DFT results

compound	symmetry	case	functional	remark	result	lab value
stannite Cu2CdGeSe4	-	+2% biaxial strain in (001), no Poisson relaxation	PBEsol+D3(BJ)	-	energy relative to the unstrained cell 7.652 meV/atom; mean in-plane stress, positive in tension 2.915 GPa	-
CuAu-I-type PtMn	-	[100] axis strained uniaxially by +2.25%	DFT (PBEsol)	doubtful: the run may have ended in a false, metastable or unconverged electronic or spin state	density of states within about 0.4 eV of the Fermi level 0.613 states/eV per atom; largest spin moment on one atom 3.555 μB	unstrained PtMn (tetragonal, P4/mmm): ordered moment = 4.3 μB (for Mn, 290 K)
Mn-Pt-In compound Mn2PtIn3	#123	-	SOGGA	-	volume 16.5 Å³ per atom	-
Zr4WN4 (zirconium tungsten nitride)	#87	-	PET-OMAD-S (machine-learned potential)	-	energy of formation -1.58 eV per atom	-
MgHf3N4 (magnesium hafnium nitride)	#139	-	MACE-MPA-0 (machine-learned potential)	-	energy of formation -1.69 eV per atom	-
Sc2Ti2Ni7Pd5	I-42m	-3% biaxial strain in the (001) plane	DFT (PBEsol)	-	volume 12.7 Å³ per atom	-
TaW3S7Se	#156	-	rev-vdW-DF2	-	energy of formation -0.96 eV per atom	-
CH7N7O4	#7	under 3 GPa	DD-r2SCANH	-	computed smallest direct gap 5.368 eV	-
Zr2Co2Ag	P4/mbm	-	r2SCAN meta-GGA	-	density of states within about 0.2 eV of the Fermi level 0.769 states/eV per atom; shear modulus (Hill average) 58.23 GPa; Young's modulus (Hill average) 154.2 GPa; elastic constant C11 210.4 GPa; elastic constant C12 111.0 GPa; elastic constant C13 114.7 GPa	-
Co-Cu-In compound Co4CuIn5	#123	-	MS-PBEl	-	net moment 0.34 μB per atom	-
Ti-Mg compound Ti5Mg3	#65	-	PET-OMAD-S (machine-learned potential)	-	lowest optical phonon at the zone centre (negative if imaginary) 118.8 cm⁻¹	-
BeAg2SnTe4 (beryllium silver tin telluride)	#5	-	r2SCAN-L	doubtful: it includes the strain energy of another functional's geometry	energy relative to the I-42m order -36.38 meV/atom	-
Co-Ga compound Co2Ga3	#116	cell parameters taken from Co2Sn3	DFT (PBEsol)	doubtful	spin polarisation near the Fermi level -22.74 %; largest spin moment on one atom 0.298 μB	-
CoNi2	C2/m	-	r2SCAN meta-GGA	-	density of states within about 0.2 eV of the Fermi level 0.859 states/eV per atom; spin polarisation near the Fermi level -68.64 %; largest spin moment on one atom 1.906 μB	-
Ni-Li-Cu compound Ni7LiCu4	#25	-	DFT (PBEsol)	-	density of states within about 0.4 eV of the Fermi level 1.150 states/eV per atom; spin polarisation near the Fermi level -34.75 %; largest spin moment on one atom 0.426 μB	-
Pd7Au	Fm-3m	-	OFR2	-	volume 14.9 Å³ per atom	-
Cd6Au	R-3	-	HSE12s	-	lowest optical phonon at the zone centre (negative if imaginary) 33.21 cm⁻¹	-
C5H13N3O3	#2	+1% equibiaxial strain in (001)	rVV10	doubtful: the cell isn't fully relaxed	volume 8.9 Å³ per atom	unstrained C5H13N3O3 (P-1): volume = 9.02 Å³/atom (120 K, diffraction)
LaCrC2 (lanthanum chromium carbide)	#38	under 2 GPa	PBEsol+SOC	-	largest spin moment on one atom 1.395 μB; largest orbital moment on one atom, in size 0.009 μB	-
Sr3SnF2 (strontium tin fluoride)	#63	under 1 GPa	DFT (PBEsol)	-	computed smallest direct gap 1.022 eV	-
Mn-Pt-Au compound MnPtAu2	#123	-	HSE06 hybrid DFT	not the ground state; doubtful: it includes the strain energy of another functional's geometry	energy of formation -0.41 eV per atom	-
Ru-Pt-Al compound Ru2PtAl3	#123	under 20 GPa	r2SCAN meta-GGA	-	lattice constant a 2.941 Å; lattice constant c 8.696 Å; density 10.56 g/cm³; mean distance to the nearest neighbour 2.504 Å; shortest distance from Ru to its first shell of neighbours 2.471 Å; longest distance from Ru to its first shell of neighbours 2.534 Å	-
Co3Ni2	P4/mmm	-	r2SCAN meta-GGA	-	volume 10.7 Å³ per atom	-
Mo3Pt2NiSi3	P3m1	-	r2SCAN meta-GGA	-	elastic constant C33 281.7 GPa; elastic constant C44 44.58 GPa; Poisson's ratio (Hill average) 0.419; longitudinal speed of sound in a polycrystal 4.967 km/s; transverse speed of sound in a polycrystal 1.857 km/s; elastic Debye temperature 248.0 K	-
BaCuPS4	#82	+4.5% equibiaxial strain in (001)	r2SCAN meta-GGA	-	energy relative to the unstrained cell 13.19 meV/atom; mean in-plane stress, positive in tension 1.978 GPa	-
Gd-Zn-In compound Gd2Zn2In	#127	-	DFT (PBEsol)	-	net moment 3.01 μB per atom	-
C14H12N2O4	#2	under 6 GPa	r2SCAN+D3(BJ)	-	lattice constant a 3.457 Å; lattice constant b 8.266 Å; lattice constant c 9.114 Å; density 1.934 g/cm³; mean distance to the nearest neighbour 1.131 Å; shortest distance from H to its first shell of neighbours 1.074 Å	C14H12N2O4 (P-1): a = 3.804, b = 8.874, c = 9.876 Å (single crystal, 150 K, single-crystal diffraction, on the paper's own axes)
EuHCl	#129	[110] axis strained uniaxially by +1%	PBEsol+U	-	largest spin moment on one atom 6.778 μB	-
MnCo2Al	Pm-3m	-	mBEEF	doubtful: it includes the strain energy of another functional's geometry	energy of formation -0.41 eV per atom	MnCo2Al (alloy, Pm-3m): formation enthalpy = -110.4 kJ/mol (298 K, high-temperature direct synthesis calorimetry)
Ca2Bi2O7 (calcium bismuth oxide)	#12	-	r2SCAN meta-GGA	-	mean distance from the Ca site to its 6 nearest neighbours 2.366 Å	-
CdSnSi2O6	R-3	-	r2SCAN+rVV10	-	volume 12.2 Å³ per atom	-
ordered Ge0.8Si0.2C	#8	[010] axis strained uniaxially by +1%	MACE-MPA-0 (machine-learned potential)	-	volume 12.1 Å³ per atom	-